DFT results

LaRu4P12 (space group Im-3) by SCAN → elastic stiffness constant C33 322 GPa, elastic stiffness constant C44 116 GPa, elastic stiffness constant C66 116 GPa
antifluorite Mg2Ge (space group Fm-3m) by revTPSS → calculated VBM–CBM gap 0.05 eV; vs experiment: band gap 0.54 eV (antifluorite, 298 K, indirect)
rhombohedral NaBO2 (space group R-3c) by optB86b-vdW → volume 10.9 Å3/atom; vs experiment: volume 11.08 Å³/atom (diffraction)
1T-PtS2 by DFT-HSE06 (remark: it relaxed far from the starting structure; without LO-TO splitting) → highest optical phonon frequency at Γ 347 1/cm; vs experiment: PtS2 (P-3m1): highest zone-centre phonon 343 cm⁻¹ (film, Raman)
Li2B4O7 (space group I41cd) by r2SCAN0 → cell length a 9.395 angstrom, c 10.413 angstrom; vs experiment: a = 9.47, c = 10.26 Å (tetragonal)
clinopyroxene MgCaSi2O6 by PBE0 → calculated VBM–CBM gap 7.73 eV
alpha-GaTe by B3LYP (remark: it relaxed far from the starting structure; without LO-TO splitting) → highest optical phonon frequency at Γ 271 1/cm; vs experiment: highest zone-centre phonon 280 cm⁻¹ (monoclinic layered, 300 K, Raman spectroscopy)
orthorhombic PbB4O7 (space group Pmn2_1) by r2SCAN+rVV10, corrected for spin-orbit coupling → calculated VBM–CBM gap 4.20 eV
orthorhombic Cr2MgO4 (space group Cmcm) by r2SCAN+D4 → orientation-averaged shear modulus G 108 GPa, isotropic Young's modulus 277 GPa, orientation-averaged Poisson's ratio 0.278, elastic stiffness constant C11 400 GPa, elastic stiffness constant C12 127 GPa, elastic stiffness constant C13 79.6 GPa
Sc5Sn3 (space group P63/mcm) by DFT-PBEsol → E_form -0.74 eV atom⁻¹
orthorhombic Cu2CsI3 (space group Cmcm) by r2SCAN+rVV10 → cell length a 10.077 angstrom, b 13.066 angstrom, c 6.178 angstrom; vs experiment: a = 10.505, b = 13.147, c = 6.072 Å (diffraction, on the paper's own axes)
Ruddlesden-Popper Sr2TiO4 (space group I4/mmm) by revTPSS → volume 13.7 Å3/atom; vs experiment: volume 13.58 Å³/atom (diffraction)
dreyerite (VBiO4) by r2SCAN0 → E_form -2.08 eV atom⁻¹
Heusler SnTiPd2 by r2SCAN+rVV10 → E_form -0.63 eV atom⁻¹
spinel Co3O4 by PBE+D3 (remark: D3 may have made this false; without LO-TO splitting) → highest optical phonon frequency at Γ 633 1/cm; vs experiment: highest zone-centre phonon 690 cm⁻¹ (roughly, at room temperature, by Raman scattering, on a polycrystal)
HgSO4 (space group Pmn21) by r2SCAN0 → volume 12.6 Å3/atom; vs experiment: volume 12.59 Å³/atom (diffraction)